Simulation summary

Y5Ta2O12 (C2/m) by r2SCAN → absorption of a small sphere in water (400 to 700 nm) 0.52 μm²/μm³, absorption of a small sphere in water (700 to 1350 nm) 8.1 μm²/μm³
KMnF3 (Imma, orthorhombic) by r²SCAN+U → volume 14.7 Å³/atom; vs observed: KMnF3 (Pm-3m): volume = 14.65 Å³/atom (293 K, diffraction)